1. ZrMoS3Te (P3m1): r2SCAN+SOC average DOS within approximately ±0.2 eV of the Fermi level 0.689 states/eV per atom, largest single-site spin moment (m_max) 0.005 μB
2. AlB2 (P6/mmm), +0.5% uniaxial strain along [0001]: hybrid DFT (HSE06) theoretical electronic band gap 0.00 eV
3. Be2Br3I (Cm), on the lattice of Be2Cl3I: HSE06+BSE binding energy of the first direct exciton 1.054 eV, lowest bright exciton energy 5.320 eV, RI at 589 nm (incl. excitons) 2.000
4. In2MnZnF6 (Fm-3m), +1% biaxial strain in the (110) plane: PBEsol+DMFT maximum long-time d-shell magnetic moment in the paramagnetic phase 4.914 μB, largest instantaneous d-shell moment m_inst 4.923 μB
5. cinnabar-type cadmium telluride: DFT-PBEsol (remark: doubtful: the gap is so narrow that the bands may be crossed or inverted) theoretical electronic band gap 0.09 eV [observed: CdTe (zincblende, F-43m): band gap = 1.43 eV (298 K)]
6. Cd4ZnSe2Te3 (R3m): DFT (r2SCAN) CBM effective mass 0.10 mₑ
7. bismuth ferrite (Pm): DFT-PBEsol (remark: not the ground state) cell volume per atom 13.4 Å^3/atom [observed: BiFeO3 (R3c): volume = 12.47 Å³/atom (295 K, diffraction)]
8. In1 Pt2 Sc1 (Cmcm): DFT (LDA) cell volume per atom 16.8 Å^3/atom
9. Cd1 Cu2 S2 Si1 Te2 (C2): r2SCAN+D3(BJ)-ATM harmonic mean of the directional hole effective masses 0.300 mₑ
10. La2Rh (Fm-3m): PET-OMat-S (machine-learned potential) lowest optical phonon frequency at Γ (imaginary shown as negative) 77.05 cm⁻¹
11. SiGe3C4 (P-43m): DFT-PBEsol cell volume per atom 11.5 Å^3/atom
12. Au1 Ca1 Ga1 In1 (C2/m): DFT-PBEsol formation energy from the elements -0.60 eV atom⁻¹
13. Ag2 I4 Te1 (I4/m): r2SCAN+D3(BJ)-ATM lowest optical phonon frequency at Γ (imaginary shown as negative) 33.49 cm⁻¹, mean electronic dielectric constant ε_∞ 6.340, polarization-averaged long-wavelength refractive index 2.518
14. ordered Mg0.8Zn0.2O (Immm): WC v_t (polycrystal) 5.147 km/s, θ_D from elastic constants 797.0 K
15. Ag1 Bi1 Ca1 Sr1 (F-43m): DFT (r2SCAN) formation energy from the elements -0.69 eV atom⁻¹
16. Li1 Mg1 N1 (P42/mmc): DFT (r2SCAN) cell volume per atom 11.4 Å^3/atom
17. Ca1 La2 O1 Pt1 (P4/mmm): optB88-vdW (remark: doubtful: it includes the strain energy of another functional's geometry) formation energy from the elements -1.59 eV atom⁻¹
18. Cr1 Hf2 N1 (Immm): DFT-PBEsol lowest optical phonon frequency at Γ (imaginary shown as negative) 123.5 cm⁻¹
19. Cu1 F5 Rb2 (P4/mmm): SevenNet-l3i5 (machine-learned potential) (remark: not the ground state) formation energy from the elements -2.22 eV atom⁻¹
20. Al2 Pd1 (Fm-3m), +3.6% biaxial strain in the (001) plane, other dimensions held: MEAM (force field) (remark: without LO-TO splitting) top zone-centre optical mode 306 cm⁻¹
21. tungsten trioxide (P4/nmm): vdW-DF3-opt1 theoretical electronic band gap 0.56 eV [observed: WO3 (monoclinic): band gap = 2.6 eV (approximate value)]
22. As1 Ca3 Cl1 Mg1 Se2 (Immm): PBE0 v_t (polycrystal) 3.001 km/s, θ_D from elastic constants 339.3 K
23. lutetium nickel borocarbide (I4/mmm), +1.5% uniaxial strain along [001], other dimensions held: DFT-PBEsol bulk resistivity × MFP, c direction 9.446 10⁻¹⁶ Ω m², E(ε) − E(0) 2.406 meV atom⁻¹, σ_uniaxial (tensile > 0) 5.029 GPa
24. aluminum arsenate (Cmmm): TPSSh theoretical minimum direct energy gap 2.785 eV